rigid-ion Morse (force field) run on Mg2SiGeO6 (space group R3) finished: bulk modulus = 202 GPa
DFT-HSE06 run on ordered Hf0.5Ti0.5O2(001) surface (space group P2/c, no. 13), 10.1 Å slab finished: ionization energy = 6.99 eV
DFT-PBE run on Li3Au (space group Fm-3m), (110) surface, 8.8 Å film (remark: doubtful: it includes the strain energy of another functional's geometry) finished: surface energy = 0.62 J/m2
DFT-r2SCAN run on PtPdSi(10-10) surface (space group P-62m, no. 189), 22.4 Å slab finished: work function = 4.86 eV
DFT-r2SCAN run on Al4TeSeS2, sheet (remark: doubtful) finished: electron affinity = 3.85 eV
rev-vdW-DF2 run on spinel CdAl2S4 (space group Fd-3m) finished: calculated widest gap near the Fermi level = 2.563 eV, calculated gap between filled and empty levels = 2.563 eV; vs experimental value: CdAl2S4 (I-4): band gap 3.82 eV (single crystal, 295 K, transmittance and reflectance)
r2SCAN+rVV10 run on Na2Se2S (space group Cmc21, no. 36) finished: volume = 23.2 Å³/atom
DFT-PBEsol run on FeCo2Ni4(11-20) surface (space group R-3m, no. 166), 6.1 Å slab finished: surface energy = 2.75 J/m2
DFT-PBE run on cobalt disilicide, (111) film, t ≈ 9 Å, outermost Si atoms replaced with Ta finished: density of states within about 0.2 eV of the Fermi level = 0.491 states/eV per atom
EAM (force field) run on NiAu (space group R-3m, no. 166) finished: volume = 14.3 Å³/atom
LAK run on ZrV2O6H2 (space group P-3m1, no. 164) finished: mean electron mass = 1.51 m_e
DFT-PBEsol run on YLiSi (space group P-62m), (10-10) surface, 12.0 Å film finished: surface energy = 1.47 J/m2